When In₃AlSb₂P₂ (No. 25) is calculated with MACE-MPA-0 (machine-learned potential), the bulk modulus K is 53 GPa.
We ran HSE06@PBE on the (111) surface plane of antifluorite Li₂Te (No. 225) (11.3 Å film) and found that its ionization energy is 5.0 eV.
When TiCo₆Ge₆ (No. 191) is calculated with r2SCAN, the electronic DOS in a window of about ±0.4 eV centered on the Fermi energy is 0.666 states/eV per atom.
We ran PBE on the (11-20) surface plane of HfZrNi₂Sn₂ (No. 160) (6.4 Å film) and found that its work function Φ is 3.9 eV.
We ran r2SCAN on a slab cut parallel to the (010) plane of MgZn₂O₃ (about 15 Å thick ({110} on the underlying cubic axes)) and found that its theoretical lowest direct band-gap energy E_dir is 2.047 eV.
When MgCdAl4O8 (F-43m) is calculated with HSE06@PBE, the theoretical E_gap is 5.3 eV.
We ran PBE on the (10-10) surface plane of GaAl (No. 166) (5.0 Å film) (remark: doubtful) and found that its electronic DOS in a window of about ±0.2 eV centered on the Fermi energy is 0.529 states/eV per atom.
We ran rev-vdW-DF2 on the (100) surface plane of antiferrodistortive SrTiO₃ (8.2 Å film) and found that its conduction band minimum below the vacuum level is 4.0 eV. Experiment gives SrTiO3 (perovskite, Pm-3m) an electron affinity of 4.1 eV.
When MgO (Fm-3m) is calculated with HSE06, the theoretical lowest direct band-gap energy E_dir is 6.202 eV. Experimentally, MgO (Fm-3m) has a band gap of 7.83 eV (rock salt).
We ran RPBE+D3 on the (11-20) surface of Al3P2As (P3m1) (7.9 Å film) and found that its theoretical lowest direct band-gap energy E_dir is 1.509 eV.
We ran LDA on the (11-20) surface plane of MgZnO₂ (No. 166) (7.6 Å film) and found that its ionization energy is 5.1 eV.
When a slab cut parallel to the (10-10) plane of Hf (about 11 Å thick, with Ti for the outermost Hf) is calculated with PBEsol (remark: doubtful), the electronic DOS in a window of about ±0.2 eV centered on the Fermi energy is 1.674 states/eV per atom, the largest on-site spin moment is 0.000 Bohr magnetons and the spin polarisation near the Fermi level is 17.06 %.
When PbB₂C₂ (No. 140) is calculated with HSE06, the theoretical E_gap is 0.0 eV.
We ran PET-MAD-S 1.6 (machine-learned potential) on Nb₆CN₂ (No. 149) and found that its bulk modulus K is 217 GPa.
We ran PBE on the (111) surface of L12 FePd3 (Pm-3m) (4.5 Å film) and found that its electronic DOS in a window of about ±0.2 eV centered on the Fermi energy is 1.055 states/eV per atom, its spin polarisation near the Fermi level is -59.14 % and its largest on-site spin moment is 3.323 Bohr magnetons.
When the (11-20) surface of GeSi3 (P3m1) (7.8 Å film, hydrogen-capped) is calculated with PBE, the distance between the slab's top and bottom atomic planes, not counting H is 5.862 Å and the d_min (non-H atoms only) is 2.358 Å.